GGA-PBEsol gives CaSi2B2O8 [Pnma] an optical dielectric constant of 2.87.
revPBE+D3 predicts that BaY2ZnO5 [Pnma] has an optical dielectric constant of 4.52.
r²SCAN with independent particles and HSE06's gap predicts that ferroelectric LiNbO3 [R3c] (on the r2SCAN structure) has an optical dielectric constant of 4.69. In experiments on LiNbO3 (R3c), the electronic permittivity is 4.5 (single crystal, at 1060 nm, square of refractive index at 1.06 um).
GGA-PBEsol gives greenockite (cadmium sulphide) (cell and ions relaxed in r2SCAN+rVV10) (remark: on the structure from r²SCAN+rVV10) an optical dielectric constant of 6.29. In the lab, it shows an electronic permittivity of 5.32 (wurtzite, 298 K).
B3LYP gives melilite-type Ca2ZnSi2O7 an optical dielectric constant of 2.74.
PBE+D3 gives Ba2TbNbO6 [I4/m, no. 87] an optical dielectric constant of 4.84.
r2SCAN meta-GGA gives zinc telluride an optical dielectric constant of 7.85. Measurements on it find an electronic permittivity of 7.4.
GGA-PBEsol predicts that aluminum arsenide (single point on the r2SCAN geometry) (remark: on the structure from r²SCAN) has an optical dielectric constant of 9.53. Experimentally, it has an electronic permittivity of 8.2 (zinc-blende).
r²SCAN+U+rVV10 with independent particles and G0W0's gap gives orthorhombic copper germanate (cell and atomic positions from r²SCAN+U+rVV10) an optical dielectric constant of 3.59. Experimentally, it has an electronic permittivity of 3 (along y).
HSE06 hybrid DFT gives inverse spinel copper ferrite [Imma, no. 74] (structure relaxed with r2SCAN+D3) (remark: D3 may have made this false; on the structure from r²SCAN+D3) an optical dielectric constant of 5.47.
HSE06+D3 predicts that CaFeSi2O6 [C2/c] has an optical dielectric constant of 3.03.
HSEsol predicts that magnesium thiogallate [C2/c, no. 15] has an optical dielectric constant of 5.11.
r2SCAN meta-GGA gives chalcopyrite copper gallium sulfide an optical dielectric constant of 7.37. As measured, CuGaS2 (I-42d) has an electronic permittivity of 6.15 (chalcopyrite).
r2SCAN meta-GGA gives wolframite-type MgWO4 [P2/c] (on the r2SCAN+rVV10 structure) an optical dielectric constant of 4.12.
GGA-PBEsol predicts that α-lithium iodate has an optical dielectric constant of 4.02. In experiments on it, the electronic permittivity is 3.61 (in the basal plane, measured optical dielectric tensor).
HSEsol gives cobalt tantalate [P42/mnm, no. 136] an optical dielectric constant of 4.85.